DFT results

## NaNCO (space group R3m), at 4 GPa
DFT (PBEsol) results
lowest optical phonon at the zone centre (negative if imaginary): 147.8 cm⁻¹
mean electronic relative permittivity: 2.313
long-wavelength refractive index (mean over directions): 1.521
birefringence (extraordinary less ordinary index): 0.270
experiment: NaNCO (R3m) at ambient pressure: refractive index 1.39 (powder, at 589 nm, in the basal plane, grain immersion)

## trigonal Ti3IrPt2Si3 (space group P3m1, #156)
MACE-MPA-0 (machine-learned potential) results
shear modulus (Hill average): 33.62 GPa
Young's modulus (Hill average): 93.25 GPa
elastic constant C11: 202.4 GPa
elastic constant C12: 118.5 GPa
elastic constant C13: 110.5 GPa
elastic constant C33: 162.7 GPa

## trigonal Hf5TaGeC3 (space group P3m1, #156)
HSE06 hybrid DFT results
calculated band gap: 0.00 eV

## C15H26O3S (space group P1), at 1 GPa
GW (G0W0 from HSE06) results
remark: doubtful: the cell may not be fully relaxed
calculated band gap: 7.39 eV